Computed values

Within DD-RSH-CAM+SOC, NiO₆SrTe (No. 149) (+1.2% equibiaxial strain in (0001)) is found to have a calculated smallest direct gap of 4.751 eV.
Within DFT-PBEsol, GeS₂ (No. 122) (-1.5% equibiaxial strain in (001)) is found to have a volume of 23 Å³/atom. Measurements on unstrained GeS2 (I-42d) find a volume of 22.88 Å³/atom (diffraction).
Within DFT (r2SCAN), HfRh2Pt (P4/mmm) is found to have a lowest optical phonon at the zone centre (negative if imaginary) of 120.5 cm⁻¹.
Ag₂CdGeSeTe₃ (No. 8) was studied in MS0, where its energy of mixing from Ag2CdGeTe4 and Ag2CdGeSe4 in the I-42m structure equals 6.268 meV/atom.